crystal  symmetry  system  experiment  functional  remark  result
Hf$_{2}$CrN  P6$_{3}$/mmc, #194  -  -  LDA  not the ground state  net moment 0.4 μB/atom
Ag$_{2}$BiGaO$_{4}$  P$\bar{3}$m1, #164  -  -  PBEsol  without LO-TO splitting  top optical phonon 625 cm-1
zinc-blende AlAs  -  -1.5% biaxial strain in the (001) plane  unstrained AlAs (F-43m): volume 22.67 Å³/atom (diffraction)  PBEsol  -  volume 23 Å³/atom
LiCaP  P$\bar{6}$2m, #189  -  -  r2SCAN  -  density 2.222 g/cm³; mean distance to the nearest neighbour 2.764 Å; lattice constant a 6.984 Å; lattice constant c 4.140 Å; mean distance from the Li site to its 12 nearest neighbours 2.997 Å
LiSr2AgO4  P4/mmm  -3% uniaxial strain along [001]  -  HSEsol  -  computed smallest direct gap 2.431 eV; energy relative to the unstrained cell 6.658 meV/atom; uniaxial stress, positive in tension -5.380 GPa
K₂RbI₃  P3̄m1  -  -  PBEsol  -  volume 45 Å³/atom
BaGeP2S8  C2/m  -  -  MACE-MPA-0 (machine-learned potential)  -  volume 25 Å³/atom
Ti$_{2}$NbCu$_{6}$  P6/mmm, #191  -  -  PET-MAD-S 1.6 (machine-learned potential)  -  elastic constant C44 17.60 GPa; Poisson's ratio (Hill average) 0.353; longitudinal speed of sound in a polycrystal 4.883 km/s; transverse speed of sound in a polycrystal 2.330 km/s; elastic Debye temperature 329.7 K
B$_{3}$AlP$_{3}$As  Amm2, #38  at 3 GPa  -  OFR2  -  volume 14 Å³/atom
Ta$_{2}$AlC  R3m, #160  -  Ta2AlC (MAX phase, P63/mmc): bulk modulus 251 GPa  PET-OMat-S (machine-learned potential)  -  bulk modulus 188 GPa
FeMo$_{2}$Mn  F$\bar{4}$3m, #216  -  -  r2SCAN  -  energy of formation 0.2 eV/atom
MgYAu$_{2}$  Fm$\bar{3}$m, #225  -  -  PBEsol  -  computed band gap 0.0 eV
Mg$_{2}$Zn$_{5}$S$_{7}$  R3m, #160  -  -  PET-OMat-S (machine-learned potential)  -  lowest optical phonon at the zone centre (negative if imaginary) 34.82 cm⁻¹; mean lattice thermal conductivity at 300 K 13.90 W/(m K); lattice thermal conductivity across the c axis at 300 K 15.87 W/(m K); lattice thermal conductivity along the c axis at 300 K 9.964 W/(m K); mean lattice thermal conductivity at 300 K with a single isotope of each element 14.44 W/(m K)
AuSeCl  P$\bar{1}$, #2  -  -  optB86b-vdW  -  energy of formation -0.2 eV/atom
AuGeBi  P3m1, #156  -  -  LDA  -  volume 23 Å³/atom
SrCO$_{3}$  R3m, #160  -  SrCO3 (Pnma): volume 12.95 Å³/atom (diffraction)  PBE0-1/3  -  volume 13 Å³/atom
Nb$_{2}$C  Pnnm, #58  -  -  MACE-MPA-0 (machine-learned potential)  -  energy relative to the P-3m1 structure 19.33 meV/atom
YAl$_{2}$  P6/mmm, #191  -  YAl2 (Fd-3m): formation enthalpy -160 kJ/mol, or -0.554 eV per atom (give or take 0.026, at 298 K, by high-temperature Calvet calorimetry)  HSE06  doubtful: it includes the strain energy of another functional's geometry  energy of formation -0.6 eV/atom
Mg$_{2}$SSe  I$\bar{4}$2d, #122  -  -  N12  -  computed smallest direct gap 3.143 eV
Mg4IrCu  I422  -  -  BEEF-vdW  -  lowest optical phonon at the zone centre (negative if imaginary) 99.26 cm⁻¹
Sr3PbO4  I4mm  -  -  HSE06  -  mean electron mass 0.65 m_e
VNi$_{2}$Si$_{2}$  I4/mmm, #139  -  -  WC  -  density of states within about 0.2 eV of the Fermi level 0.600 states/eV per atom; spin polarisation near the Fermi level -9.65 %; largest spin moment on one atom 0.693 μB
Mg$_{2}$Hg$_{2}$Se$_{3}$Te  P3m1, #156  -  -  PBEsol  -  elastic constant C44 11.36 GPa; Poisson's ratio (Hill average) 0.369; longitudinal speed of sound in a polycrystal 3.293 km/s; transverse speed of sound in a polycrystal 1.502 km/s; elastic Debye temperature 163.9 K
AuCuHgGeS$_{4}$  I$\bar{4}$, #82  on the lattice of AuCuHgSiS4  -  HSE06  -  computed smallest direct gap 0.804 eV
Ti2WNi  P4/mmm  -  -  rVV10  -  energy of formation -0.2 eV/atom
LiIrS$_{2}$  P3m1, #156  -  -  r2SCAN  -  computed smallest direct gap 1.593 eV
Cu$_{3}$Te$_{2}$  P$\bar{3}$m1, #164  -  -  rMS-RPBEl  -  density of states within about 0.2 eV of the Fermi level 0.331 states/eV per atom
AlAsO$_{4}$  F$\bar{4}$3m, #216  -  -  r2SCAN-L  -  mean electron mass 0.53 m_e
GeSi$_{3}$C$_{3}$Sn  Cm, #8  -0.5% biaxial strain in the (010) plane  -  SevenNet-0 (machine-learned potential)  -  energy relative to the unstrained cell 0.517 meV/atom; mean in-plane stress, positive in tension -1.185 GPa
WC-type MoN  P-6m2  -  MoN (hexagonal, ordered, P63mc): band gap 0 eV (a metal, no gap)  GW (G0W0 from PBEsol)  -  computed band gap 0.0 eV
BaAl$_{2}$AuZn  I4mm, #107  -  -  HSE06  doubtful: it includes the strain energy of another functional's geometry  energy of formation -0.4 eV/atom
Hg$_{7}$S$_{6}$Se  R3m, #160  -  -  PBEsol+D3(BJ)  doubtful: it includes the strain energy of another functional's geometry  energy of formation -0.4 eV/atom